When BaSrSeTe in R3m, No. 160 is calculated with DFT-HSE06, the calculated smallest direct gap is 2.989 eV and the hole mass (harmonic mean over directions) is 0.445 m_e.

We ran DFT-HSE06 on Ba4SrAu2O8 in I4/mmm, No. 139 and found that its calculated band gap is 2.80 eV.

We ran PBEsol+SOC on BaAl2S4 in I422 and found that its volume is 24.7 Å³ per atom.

When Ta2ZnAl in Amm2, No. 38 ((001) plane strained biaxially by +1%) is calculated with DFT-r2SCAN, the lowest optical phonon at the zone centre (negative if imaginary) is 75.97 cm⁻¹.

When CaAl2S4 in I422 is calculated with DFT-PBEsol (remark: doubtful), the hole mass (harmonic mean over directions) is 1.090 m_e.

When In3AlP2As2 in Cmm2, No. 35 is calculated with GW (G₀W₀@HSE06), the calculated band gap is 1.54 eV.

We ran DFT-HSE06 on CoPdB2 in Amm2, No. 38 and found that its transverse speed of sound in a polycrystal is 3.307 km/s and its elastic Debye temperature is 532.9 K.

We ran DFT-HSE06 on YCu3Al2 in P6/mmm, No. 191 and found that its volume is 16.1 Å³ per atom.

We ran DFT (LDA) on Ba2MgTeO6 in Fm-3m, No. 225 (remark: without LO-TO splitting) and found that its top optical phonon is 728 cm⁻¹. In experiments on it, the highest zone-centre phonon is 724 cm⁻¹ (powder, Raman).

When CsRbCa2As2 in P4mm, No. 99 (cell parameters taken from CsRbCa2P2) is calculated with DFT-r2SCAN, the mean distance to the nearest neighbour is 3.122 Å and the mean distance from the As site to its 4 nearest neighbours is 2.934 Å.

When LiInO2 (lithium indium oxide) in R-3m, No. 166 is calculated with PBEsol+D3, the volume is 10.8 Å³ per atom.

We ran DFT-r2SCAN on SrPd3Au2 in Cmmm (remark: doubtful: the average over energy may be far from the value at the Fermi level itself, and can even change the other way) and found that its density of states within about 0.4 eV of the Fermi level is 0.550 states/eV per atom.

We ran WC on YNiHgGe2 in I-4m2 (+2.25% biaxial strain in the (001) plane) (remark: without LO-TO splitting) and found that its top optical phonon is 298 cm⁻¹.

We ran HISS on cubic copper(I) nitride (+2.4% biaxial strain in (110), no Poisson relaxation) and found that its calculated band gap is 1.37 eV. Measurements on unstrained Cu3N (anti-ReO3, Pm-3m) find an optical gap of 1.92 eV (UV-vis absorption).

We ran RPA@r2SCAN on LiSiNO in R3m, No. 160 and found that its energy of formation is -1.93 eV per atom.

When orthorhombic perovskite yttrium indium oxide (at 1.5 GPa) is calculated with DFT-HSE06, the volume is 12.8 Å³ per atom. When YInO3 (P63cm) at ambient pressure is measured, the volume is 13.86 Å³/atom (diffraction).

We ran MACE-MPA-0 (machine-learned potential) on ZrAgGa2 in P4/mmm (remark: without LO-TO splitting) and found that its top optical phonon is 180 cm⁻¹.

When Al4Si3GeP4 in Cm, No. 8 is calculated with DFT-HSE06, the volume is 20.7 Å³ per atom.

We ran HSE12s on CuAs in P-3m1 and found that its density of states within about 0.2 eV of the Fermi level is 0.315 states/eV per atom and its mean Fermi velocity is 8.926 10⁵ m/s.

When Pb3MgS2Se2 in R3m, No. 160 is calculated with DFT-r2SCAN, the lowest optical phonon at the zone centre (negative if imaginary) is 36.53 cm⁻¹.

When ordered Ge0.25Si0.75 in R-3m, No. 166 is calculated with DFT-HSE06, the calculated smallest direct gap is 1.796 eV.

We ran DFT (LDA) on NbRuMo in P3m1, No. 156 and found that its calculated band gap is 0.00 eV.

We ran DFT-PBEsol on HfNi2Ge in P6_3/mmc, No. 194 (remark: without LO-TO splitting) and found that its top optical phonon is 263 cm⁻¹.

When NbAl2Mn3 in P4/mmm, No. 123 is calculated with DFT-HSE06, the net moment is 1.48 μB per atom.